Calculated properties

According to DFT-PBEsol, Zn$_{4}$CoIr$_{7}$ in C2 has a computed E$_{g}$ of 0.0 eV.
At the MGGAC level, SiF$_{4}$ in C2/c shows a computed E$_{g}$ of 9.5 eV.
According to hybrid DFT (HSE06), chalcopyrite AgGaSe$_{2}$ in I$\bar{4}$2d ([110]–[001] shear strain: +1.5%) has a computed E$_{g}$ of 1.4 eV. Experimentally, unstrained AgGaSe2 (I-42d) has a band gap of 1.83 eV.
According to MS-PBEl, Fe$_{2}$AlB$_{2}$ MAB phase (uniaxial strain ε = +1.2% along [100]) has a computed E$_{g}$ of 0.0 eV. Measurements on unstrained Fe2AlB2 (Cmmm) find a band gap of 0 eV (metallic, no gap).
According to hybrid DFT (HSE06), SrTeWO6 in P3 has a computed E$_{g}$ of 4.2 eV.
According to DD-RSH-CAM, GeS2 in I-42d (+2% biaxial strain in the (100) plane, other dimensions held) has a computed E$_{g}$ of 4.5 eV. Experiment gives unstrained GeS2 (phase not stated) a band gap of 3.4 eV.
According to HSE06+D3(BJ), S in I4/mmm (at 3 GPa) has a computed E$_{g}$ of 0.0 eV. Measurements on S (Fddd) at ambient pressure find a band gap of 2.65 eV (direct).
According to hybrid DFT (HSE06), CrNi2Ga in P4/mmm has a computed E$_{g}$ of 0.0 eV.
According to DFT-PBEsol, MgCuSn$_{2}$Sb$_{4}$ in I$\bar{4}$ has a computed E$_{g}$ of 0.0 eV.
According to HSE06+D3, C4H4Cl2 in P-1 has a computed E$_{g}$ of 3.7 eV.
At the DFT (r2SCAN) level, Al$_{4}$PAsBiSb in Pm shows a computed E$_{g}$ of 0.4 eV.
According to DFT (r2SCAN), Ga$_{5}$AlAs$_{4}$Sb$_{2}$ in P3m1 (biaxial ε$_{∥}$ = +1.2%, (0001) plane) has a computed E$_{g}$ of 0.0 eV.
At the hybrid DFT (HSE06) level, InSnGaF$_{6}$ in P3 shows a computed E$_{g}$ of 4.1 eV.
At the DFT-PBEsol level, Nb$_{3}$Cr$_{2}$Mo$_{3}$ in Immm (keeping the Nb$_{3}$W$_{2}$Mo$_{3}$ lattice) shows a computed E$_{g}$ of 0.0 eV.
According to hybrid DFT (HSE06), HgMoO4 in C2/c (on the lattice of MnMoO4) has a computed E$_{g}$ of 2.7 eV.
According to r2SCAN+D3(BJ), C$_{4}$Cl$_{6}$Ge$_{2}$O$_{4}$Ru in P2$_{1}$/c (at 3 GPa) has a computed E$_{g}$ of 3.5 eV.